Simulation summary

We ran GW (G0W0 from PBEsol) on MoSTe (#160) (+1.2% (0001) biaxial strain) and found that its calculated band-gap energy is 0.6 eV.

When ordered GaP$_{0.8}$As$_{0.2}$ (#82) is calculated with PET-OMat-S+D3(BJ) (machine-learned potential), the min. optical phonon freq. at Γ (imag. as negative) is 101.5 cm^-1.

We ran MACE-MPA-0 (machine-learned potential) on Ag$_{2}$AlBZrO$_{6}$ (#160) (remark: without LO-TO splitting) and found that its highest-frequency Γ mode without LO–TO splitting is 1101 cm^-1.

We ran PBE on Ba$_{2}$BiNbO$_{6}$ (#25) (remark: doubtful: it includes the strain energy of another functional's geometry) and found that its E$_{f}$ is -2.3 eV per atom.

When L12 Fe3Pd (Pm-3m) is calculated with SevenNet-l3i5 (machine-learned potential), the incompressibility is 143 GPa.

We ran PBE on ordered HgS$_{0.5}$Se$_{0.5}$ (#166) and found that its density ρ is 9.217 g/cm³, its average nearest-neighbor distance is 2.829 Å, its a-axis lattice constant is 4.020 Å, its lattice constant c is 19.79 Å and its mean bond length between the Hg site and its 6 nearest neighbours is 2.847 Å.

When W2Mo2S3Se5 (P3m1) (-3% biaxial strain in the (0001) plane) is calculated with PBE+D3(BJ), the directionally averaged hole effective mass (harmonic mean) is 1.426 m_0, the strain energy is 28.40 meV/atom and the mean biaxial stress (tension positive) is -8.381 GPa.

We ran MACE-MPA-0 (machine-learned potential) on CaPtCdSn (#38) and found that its min. optical phonon freq. at Γ (imag. as negative) is 56.31 cm^-1.

When a freestanding sheet of ordered Hf$_{0.5}$Zr$_{0.5}$Se$_{2}$ (uniaxially strained by +2% along a shortest lattice vector) is calculated with LDA, the electron affinity χ is 5.3 eV.

When WCo$_{2}$Al (#225) (ferromagnetic (111) planes stacked antiferromagnetically) is calculated with PBEsol, the electronic density of states near the Fermi level (within about 0.4 eV) is 1.246 states/eV per atom, the largest local spin magnetic moment μ$_{spin}$ is 0.359 Bohr magnetons and the E − E(FM start) is 54.02 meV per Co atom.

When LiHV$_{2}$O$_{6}$ (#146) is calculated with PBEsol, the E$_{f}$ is -2.0 eV per atom.

We ran PBEsol on TaNb3VN5 (R3m) (at 8 GPa) and found that its atomic volume is 10 Å³ per atom.

When Y2Sc4GaN7 (R3m) (on the lattice of Y2Sc4InN7) is calculated with LAK, the calculated band-gap energy is 0.9 eV.

When Sc$_{3}$InAl$_{4}$N$_{8}$ (#166) is calculated with LDA, the calculated lowest direct bandgap is 1.317 eV.

When a freestanding sheet of HfZrS$_{2}$Se$_{2}$ (ε$_{biax}$ = +1.5% in plane) is calculated with PBEsol, the electron affinity χ is 5.2 eV.

We ran PBEsol on cubic perovskite PbSnO$_{3}$ and found that its min. optical phonon freq. at Γ (imag. as negative) is -114.5 cm^-1 and its average electronic part of the relative permittivity is 6.260.

We ran PBEsol on Ta$_{5}$TiC$_{6}$ (#12) (+1.5% (001) biaxial strain) and found that its atomic volume is 11 Å³ per atom.

When Ti$_{3}$O$_{4}$Te$_{2}$ (#164) is calculated with PBE+D3(BJ), the E$_{f}$ is -2.0 eV per atom.

We ran PBE on Co (#225) and found that its atomic volume is 11 Å³ per atom. In the lab, Co (Fm-3m) shows a volume of 11.13 Å³/atom (diffraction).

When InAs (-3% (001) biaxial strain) is calculated with PBEsol, the atomic volume is 27 Å³ per atom. As measured, unstrained InAs (F-43m) has a volume of 27.79 Å³/atom (diffraction).

We ran PBE on ordered Sc$_{0.5}$Ga$_{0.5}$N (#123) and found that its min. optical phonon freq. at Γ (imag. as negative) is 70.45 cm^-1.

We ran LAK on bcc Fe and found that its electronic density of states near the Fermi level (within about 0.2 eV) is 0.732 states/eV per atom, its mean Fermi speed is 4.918 10⁵ m/s, its spin polarization P close to the Fermi level is -68.68 % and its largest local spin magnetic moment μ$_{spin}$ is 2.857 Bohr magnetons. Measurements on it find an ordered moment of 2.2 μB (for Fe, neutron scattering).

We ran PBEsol on ordered Sn$_{0.75}$Ge$_{0.25}$O$_{2}$ (#71) and found that its calculated band-gap energy is 0.5 eV.

When α-AgSbS$_{2}$ (#15) (-1.5% axial strain in the [001] direction) is calculated with r2SCAN, the electron effective mass m* is 0.58 m_0.